First-principles data

compound, symmetry, case, theory, remark, result, lab value
rhombohedral O₄PuSr, "R3̄m, #166", "point defect Ta_Pu, 1 in every 4 substituted", r2SCAN, doubtful: the cell isn't fully relaxed, substitution energy 0.34 eV, -
tetragonal B₂Mo₅P, "I4/mcm, #140", -, PET-OMat-S (machine-learned potential), -, volume 12.5 Å³/atom, -
monoclinic Cu₃NaS₂SeTeZr, "Cm, #8", -, r2SCAN, -, volume 22.4 Å³/atom, -
trigonal ordered Ga₀.₂₅Al₀.₇₅As₀.₅Sb₀.₅, "P3m1, #156", "(112̄0) surface, 6.3 Å thick film", HSE06, -, mean distance to the nearest neighbour 2.492 Å; distance between the film's outermost nuclei 4.865 Å; shortest distance between two atoms 2.411 Å, -
pyrite-type PdS₂, -, -, WC, -, density of states within about 0.4 eV of the Fermi level 0.590 states/eV per atom, -
3R-AgInO₂, -, -, HSE06, -, computed widest gap near the Fermi level 1.641 eV; computed gap between filled and empty levels 1.641 eV, optical gap 1.9 eV (optical onset)
tetragonal Al₃Cu₃NbTa, "P4mm, #99", "point defect Co_Cu (next to 2 Al, 6 Cu, 2 Nb and 2 Ta), 1 in every 12 substituted", HSE06, -, density of states within about 0.4 eV of the Fermi level 0.421 states/eV per atom, -
rhombohedral AgAu₂Zn, "R3̄m, #166", "(112̄0) surface, 4.3 Å thick film", PBEsol, -, work function 4.58 eV, -